NaSb (sodium antimonide) (space group P2_1/c, No. 14), uniaxial [100] strain of -3%
functional: PET-OMat-S (machine-learned potential)
volume: 30 Å³/atom
experiment: unstrained NaSb (P21/c): volume 29.80 Å³/atom (diffraction)